Al$_6$Au$_2$Pt [I4/mmm, No. 139]; DFT-r2SCAN; spectral width of the transparent region above the lowest plasmon frequency: 0.00 eV; bandwidth of hyperbolic dispersion: 0.00 eV; CIELAB chroma: 64; CIELAB L*: 88; a*: -4; b*: 64
hambergite (Be$_2$BO$_4$H); DFT-r2SCAN; mean atomic volume: 8.2 Å3/atom; vs experiment: volume 8.25 Å³/atom (diffraction)
Mo$_3$Hf$_2$Si [R$\bar{3}$m, No. 166]; DFT-r2SCAN; crystallographic density D$_x$: 10.85 g/cc; E$_{compound}$ − E$_{competing}$ phases: 110 meV atom⁻¹; cohesive energy per atom: 6.06 eV/atom; Fermi-level density of states: 0.74 per eV per atom
Ga$_2$ZnGeN$_4$ [I$\bar{4}$, No. 82]; DFT-HSE06; HSE06 conduction-band complexity factor: 1; m$_e$* (HSE06, lightest direction): 0.20 m_0; m$_e$* (HSE06, heaviest direction): 0.21 m_0; min[E$_{CB2}$(k) − E$_{CB1}$(k)] for k near the CBM (HSE06): 1.55 eV; assured electron complexity factor (HSE06): 1; assured electron DOS mass m$_{de}$ calculated with the HSE06 hybrid functional: 0.20 m_0